| Crystal | Symmetry | Method | Remark | Heat of formation [eV/atom] | experiment |
|---|---|---|---|---|---|
| TlAlPAs | Cc | HSE06 | - | -0.28 | - |
| ordered GaTe0.25Se0.5S0.25 | Pm | LDA | - | -0.51 | - |
| AuGeP | R3m | BEEF-vdW | - | -0.12 | - |
| rhombohedral potassium niobium oxide | R3m | PBEsol | - | -2.65 | KNbO3 (orthorhombic perovskite, Amm2): formation enthalpy -1336 kJ/mol, or -2.769 eV/atom (powder, 298 K, oxide melt solution calorimetry with thermochemical cycle) |
| barium calcium magnesium antimonide (Ba2CaMg6Sb6) | P-31m | PET-OMat-S (machine-learned potential) | - | -0.73 | - |
| intermetallic Ti3Cu | P4/mmm | LDA | doubtful: it includes the strain energy of another functional's geometry | -0.05 | - |
| barium indium aluminum telluride (BaInAlTe4) | P4/nbm | LDA | doubtful: it includes the strain energy of another functional's geometry | -0.78 | - |
| silver aluminum diselenide | R-3m | r2SCAN | - | -0.62 | - |